{"compound": "ordered In0.5Al0.5N", "space_group": "No. 8", "system": "neutral indium vacancy (V(In)) (site 3 of 3), calculated in a cell of 36 atoms", "method": "r2SCAN meta-GGA", "net magnetic moment of the simulation cell (spin only) [μ_B]": 3, "maximum spin magnetic moment on a single atom [μ_B]": 0.641}
{"compound": "alpha-Bi2Se3", "system": "isolated sheet, 2L", "method": "DFT-LDA", "cleavage energy [J/m2]": 0.29}
{"compound": "chalcopyrite-type ZnSnSb2", "system": "tellurium on the antimony site (Te(Sb)), 1-in-16 replacement", "method": "DFT (PBEsol)", "remark": "doubtful", "energy of substitution [eV]": -0.17}
{"compound": "Ga7P4Sb3", "space_group": "No. 146", "method": "r²SCAN+SOC", "Debye temperature ΘD from the average sound velocity [K]": 352.6}
{"compound": "CdHgI4", "space_group": "P-4m2", "system": "Te substituting for I (next to 2 Cd), 12.5% Te", "method": "HSE06@PBE", "remark": "doubtful", "net magnetic moment of the simulation cell (spin only) [μ_B]": 1, "maximum spin magnetic moment on a single atom [μ_B]": 0.324}
{"compound": "GaAlSe3", "space_group": "No. 8", "method": "DFT (PBEsol)", "calculated band gap Eg [eV]": 0.73}
{"compound": "CdZnS2", "space_group": "R3m", "system": "(11-20) surface, 4.0 Å film", "method": "HSE06@PBE", "calculated direct band gap [eV]": 3.399}
{"compound": "(010) Ga2AlNP2 surface", "space_group": "No. 8", "system": "film thickness 7.3 Å", "method": "DFT (PBE)", "electron affinity (EA) [eV]": 3.79}
{"compound": "WSiC2", "space_group": "No. 186", "system": "gallium on the silicon site (Ga(Si)), 1-in-8 replacement", "method": "r²SCAN+D3(BJ)-ATM+SOC", "electronic density of states near the Fermi level (within about 0.4 eV) [states/eV per atom]": 0.348}
{"compound": "β-Si3N4", "space_group": "No. 176", "system": "neutral nitrogen vacancy (V(N)) (site 2 of 2), 28-atom cell, Si-rich growth conditions", "method": "DFT (PBE)", "formation enthalpy [eV]": 3.39}
{"compound": "AgBiPCl", "system": "sulfur on the phosphorus site (S(P)) in a sheet, biaxial strain ε∥ = +1%, S doping level 25%", "method": "LAK", "remark": "doubtful", "electron affinity (EA) [eV]": 3.73}
{"compound": "Mo2Se2STe", "system": "sheet", "method": "r2SCAN meta-GGA", "ΔE_mix vs. isostructural 2D Mo2S3Te and 2D Mo2Se3Te [meV atom⁻¹]": 1.626}
{"compound": "(11-20) NiAs-type CrSb surface", "system": "film thickness 8.0 Å", "method": "DFT (PBEsol)", "remark": "doubtful: it includes the strain energy of another functional's geometry", "surface formation energy [J/m2]": 1.22}
{"compound": "(11-20) V2CO surface", "space_group": "No. 166", "system": "film thickness 7.3 Å", "method": "DFT (PBEsol)", "electronic density of states near the Fermi level (within about 0.2 eV) [states/eV per atom]": 0.843}
{"compound": "GaSb", "method": "PET-OMAD-S (machine-learned potential)", "isotropic shear modulus μ (Hill approximation) [GPa]": 26.04, "E_Hill [GPa]": 66.15, "c11 [GPa]": 70.71, "c12 [GPa]": 36.60, "c44 [GPa]": 34.59, "experiment": "shear modulus = 34.2 GPa (isotropic average of measured elastic constants), Young's modulus = 85 GPa (polycrystal, 298 K), C11 = 88.87 GPa (single crystal, 293 K, ultrasonic), C12 = 40.33 GPa (cubic, single crystal, 298 K), C44 = 43.2 GPa (cubic)"}
{"compound": "(11-20) ordered HgS0.5Se0.5 surface", "space_group": "No. 156", "system": "film thickness 4.3 Å", "method": "HSE06 hybrid DFT", "electron affinity (EA) [eV]": 3.76}
{"compound": "SnSi2O6", "space_group": "C2", "method": "rigid-ion Morse (force field)", "V/N [A^3/atom]": 14.8}
{"compound": "(010) ordered Sn0.5Ge0.5Te surface", "space_group": "No. 8", "system": "film thickness 6.4 Å", "method": "DFT-LDA", "calculated direct band gap [eV]": 0.455}
{"compound": "(11-20) In2CS surface", "space_group": "No. 160", "system": "film thickness 5.7 Å", "method": "DFT (PBE)", "remark": "doubtful: it includes the strain energy of another functional's geometry", "surface formation energy [J/m2]": 0.80}
{"compound": "(001) LaNiBN surface", "space_group": "No. 129", "system": "film thickness 22.1 Å", "method": "r2SCAN meta-GGA", "surface formation energy [J/m2]": 0.95}
{"compound": "(110) MgWO4 surface", "space_group": "No. 141", "system": "film thickness 4.8 Å", "method": "DFT (PBEsol)", "calculated direct band gap [eV]": 3.570, "experiment": "MgWO4 (P2/c): optical gap = 4.17 eV (at an unstated temperature, by ultraviolet–visible spectroscopy, on a sample made by solid-state reaction)"}
{"compound": "(10-10) wurtzite GaP surface", "space_group": "No. 186", "system": "film thickness 6.6 Å", "method": "DFT (PBE)", "valence band maximum below the vacuum level [eV]": 5.28, "experiment": "GaP (F-43m): ionisation energy = 6.01 eV"}
{"compound": "SnTiO4", "space_group": "I41md", "system": "(110) surface, 9.5 Å film", "method": "DFT (PBE)", "electron affinity (EA) [eV]": 5.47}
{"compound": "alpha-GeSe", "space_group": "Pnma", "system": "sheet, 2 layers", "method": "HSE06@PBE", "calculated band gap Eg [eV]": 1.56, "experiment": "GeSe (Pnma): band gap = 1.26 eV (nanostructure, 4 layers, diffuse reflectance)"}